DFT results

As measured, NbC (Fm-3m) has a bulk modulus of 281 GPa (powder, synchrotron X-ray diffraction in a diamond anvil cell to 38 GPa). cubic NbC was studied in GGA-PBE, where its bulk modulus equals 304 GPa.
CoPt2Si6 (space group Immm) was studied in MACE-MPA-0 (machine-learned potential), where its bulk modulus equals 150 GPa.
Within MACE-MPA-0 (machine-learned potential), InGaO3 (space group #148) is found to have a bulk modulus of 171 GPa.
L12 LaPd3 (space group #221) was studied in LDA, where its bulk modulus equals 145 GPa.
Within PET-OMat-S (machine-learned potential), Ni12LiAl3 (space group #123) is found to have a bulk modulus of 171 GPa.
Within GGA-PBE, NbMo (space group #65) is found to have a bulk modulus of 215 GPa.
Al3PAsSb (space group Imm2) (on the lattice of Ga3PAsSb) was studied in r²SCAN, where its bulk modulus equals 76 GPa.
Within GGA-PBE, RuSb4 (space group #14) is found to have a bulk modulus of 79 GPa.
Experiment gives InN (wurtzite, P63mc) a bulk modulus of 125 GPa (X-ray diffraction). InN (space group #216) was studied in LDA, where its bulk modulus equals 147 GPa.
YScGaN3 (space group #156) was studied in PET-OMAD-S+D3(BJ) (machine-learned potential), where its bulk modulus equals 195 GPa.
ordered In0.5Ga0.5Sb (space group #156) was studied in GGA-PBEsol, where its bulk modulus equals 46 GPa.
Measurements on CuCl (cubic ZnS type, F-43m) find a bulk modulus of 40 GPa (mean cation polyhedral modulus, equals crystal's by symmetry). Within GGA-PBE, beta-CuCl is found to have a bulk modulus of 49 GPa.
ordered ZnS0.75Te0.25 (space group #8) was studied in PBE+D3(BJ), where its bulk modulus equals 64 GPa.
Within PET-MAD-S 1.6 (machine-learned potential), YPdGe (space group #216) is found to have a bulk modulus of 92 GPa.
B2AlSb3 (space group C2221) was studied in GGA-PBEsol, where its bulk modulus equals 81 GPa.
Within GGA-PBEsol, cubic perovskite GeTiO3 is found to have a bulk modulus of 198 GPa.
NbAsO5 (space group #9) was studied in SevenNet-l3i5 (machine-learned potential), where its bulk modulus equals 45 GPa.
Within GGA-PBEsol, HfTa3C4 (space group Pm-3m) (on the lattice of Ta3NbC4) is found to have a bulk modulus of 351 GPa.
InGaPSb (space group Pmm2) was studied in GGA-PBE, where its bulk modulus equals 50 GPa.
ordered Cd0.5Zn0.5S0.5Se0.5 (space group #156) was studied in CHGNet 0.3.0+D3(BJ) (machine-learned potential), where its bulk modulus equals 60 GPa.
Within SevenNet-l3i5 (machine-learned potential), Ti4Mo2AlSn (space group #166) is found to have a bulk modulus of 147 GPa.
Within r2SCAN+SOC, ordered GaP0.5As0.25Sb0.25 (space group #160) is found to have a bulk modulus of 71 GPa.
In the lab, HgS (phase not stated) shows a bulk modulus of 68.6 GPa. HgS (space group #186) (started as P63mc (form 1)) was studied in GGA-PBEsol, where its bulk modulus equals 60 GPa.
Ga4BAs5 (space group #160) was studied in PET-OMAD-S (machine-learned potential), where its bulk modulus equals 73 GPa.